First-principles data

PBEsol+DMFT gives monoclinic Cr₂TaMoC₄ (chromium tantalum molybdenum carbide) (P2/m) a calculated energy band gap of 0.00 eV. DFT (PBEsol) gives hexagonal Ni₃AuInBi intermetallic (P6̄m2) a mean atomic volume of 16.2 A^3/atom. DFT-LDA predicts that triclinic C₅H₆N₂S₅ (P1̄) (remark: doubtful: it includes the strain energy of another functional's geometry) has an enthalpy of formation of -0.08 eV atom⁻¹. PET-OMat-S (machine-learned potential) gives monoclinic SnHgAg₂Se₂Te₂ (C2) (remark: without LO-TO splitting) a highest-frequency Γ mode without LO–TO splitting of 200 cm-1. DFT (PBEsol) predicts that Cs4BiSbO5 (Cm) has an enthalpy of formation of -1.48 eV atom⁻¹. DFT (PBEsol) predicts that tetragonal VMnFeMg intermetallic (P4₂/mmc) (remark: doubtful) has a mean atomic volume of 12.6 A^3/atom. r2SCAN meta-GGA gives Mg2Y3 (P4/mmm) (at 3 GPa) a volume strain εV of -6.237 %. EAM (force field) gives Co6PtNi5 (Immm) a bulk modulus B of 183 GPa. r2SCAN meta-GGA gives tetragonal CsHI₂ (I4/mcm) (ε_[100] = -0.5%, uniaxial) a mean atomic volume of 42.9 A^3/atom. DFT (PBEsol) predicts that tetragonal AuSnSb (gold tin antimonide) (P4₂22) has an electronic DOS in a window of about ±0.4 eV centered on the Fermi energy of 0.387 states/eV per atom. PET-MAD-S 1.6 (machine-learned potential) gives monoclinic AgPtCu₂ intermetallic (P2/c) (biaxial ε∥ = -1%, (001) plane) an elastic strain energy of 2.453 meV atom⁻¹ and an average in-plane normal stress (+ tensile, − compressive) of -2.881 GPa. MACE-MPA-0 (machine-learned potential) predicts that CsLi3Ta4Se12 (Im-3) (remark: without LO-TO splitting) has a highest-frequency Γ mode without LO–TO splitting of 230 cm-1. rev-vdW-DF2 predicts that trigonal WZr₂S₂Se₄ (P3m1) has an enthalpy of formation of -1.05 eV atom⁻¹. In the lab, unstrained Cs2UO2Cl4 (C2/m) shows a refractive index of 1.687 (at 589 nm, greatest principal value). DFT (PBEsol) gives monoclinic cesium uranyl tetrachloride (Cs₂UO₂Cl₄) (C2/m) (+2.25% biaxial (001) strain at constant perpendicular cell length) a lowest Γ-point phonon frequency excluding acoustic modes (imaginary reported as negative) of 29.41 cm-1, an average ε∞ of 2.884 and a long-wavelength index of refraction (isotropic average) of 1.698. r2SCAN meta-GGA predicts that rhombohedral MgPd₅ intermetallic (R32) has an electronic DOS in a window of about ±0.2 eV centered on the Fermi energy of 1.333 states/eV per atom. MACE-MPA-0 (machine-learned potential) gives orthorhombic calcium metaborate (CaB₂O₄) (Cccm) a bulk modulus B of 102 GPa. As measured, unstrained Al2Mo3C (P4132) has a band gap of 0 eV (a metal, no gap). SG4 gives β-Mn-type Al₂Mo₃C (ε_[111] = +0.8%, uniaxial) a calculated energy band gap of 0.00 eV. DFT (PBEsol) gives trigonal Sn₅C₃Ge₂ (P3m1) (under +3.38% shear between [11̄00] and [112̄0]) a τ of 1.517 GPa. GW (G0W0@PBE) predicts that half-Heusler YNiBi (F-43m) (remark: doubtful: the step to a band edge, which was taken from another method's bands, may not hold here) has a calculated energy band gap of 0.60 eV. r²SCAN+D3(BJ) predicts that monoclinic Hf₂TaS₂Se₄ (Cm) has a mean atomic volume of 23.1 A^3/atom. r2SCAN meta-GGA gives InGa5Sb3As3 (Pmm2) an elastic-constant Debye temperature TD of 279.7 K. r2SCAN meta-GGA gives tetragonal Ag₂TlNbO₄ (silver thallium niobium oxide) (I4̄2m) (same cell size and shape as Na₂TlNbO₄) a calculated energy band gap of 2.17 eV. r2SCAN meta-GGA predicts that tetragonal ZrMn₂Zn₃ intermetallic (P4/mmm) (-3% biaxial (001) strain at constant perpendicular cell length) has an average nearest-neighbor distance of 2.637 angstrom, a distance from zinc to the closest atom in its first coordination shell of 2.591 angstrom and a longest Zn bond length in the first coordination shell of 3.025 angstrom. When IrI3 (C2/m) is measured, the band gap is 1.49 eV (powder, 295 K, diffuse reflectance). HSE06 hybrid DFT predicts that monoclinic iridium triiodide (IrI₃) (C2/m) has a calculated energy band gap of 2.23 eV. When unstrained Fe2B (tetragonal CuAl2-type, I4/mcm) is measured, the ordered moment is 1.9 μB (for Fe). r²SCAN+rVV10 gives Fe2B (I4/mcm) (+2.4% biaxial strain in the (001) plane, other dimensions held) an electronic DOS in a window of about ±0.2 eV centered on the Fermi energy of 0.482 states/eV per atom, a spin polarisation in the vicinity of the Fermi level of -54.54 % and a largest on-site spin moment of 2.515 Bohr magnetons. TASK predicts that orthorhombic Nb₅Ag intermetallic (Cmmm) (ε_[001] = -0.8%, uniaxial) has an electronic DOS in a window of about ±0.2 eV centered on the Fermi energy of 0.856 states/eV per atom. PET-OMat-S (machine-learned potential) predicts that tetragonal Tl₂NiH₄ (thallium nickel hydride) (I4/mmm) (remark: without LO-TO splitting) has a highest-frequency Γ mode without LO–TO splitting of 1808 cm-1. DFT (PBEsol) predicts that cubic LaNi₇O₁₂ (lanthanum nickel oxide) (Im3̄) (remark: doubtful) has a mean atomic volume of 9.1 A^3/atom. Stillinger-Weber (force field) predicts that monoclinic ordered Hg₀.₅Zn₀.₅Se (Cm) (ordering with Cm symmetry, 54% of pairs unlike) has a vt (polycrystal) of 1.811 km s⁻¹ and an elastic-constant Debye temperature TD of 205.9 K. DFT-LDA gives cubic Rb₂InBiBr₆ (rubidium indium bismuth bromide) (Fm3̄m) a mean atomic volume of 37.2 A^3/atom. WC gives tetragonal Mo₂PrSi₂C (P4/mmm) (biaxial ε∥ = -1.5%, (001) plane) an electronic DOS in a window of about ±0.2 eV centered on the Fermi energy of 0.535 states/eV per atom. Experiment gives CdS (F-43m) a volume of 24.81 Å³/atom (diffraction). r2SCAN meta-GGA gives CdS (P42/mnm) a mean atomic volume of 26.7 A^3/atom.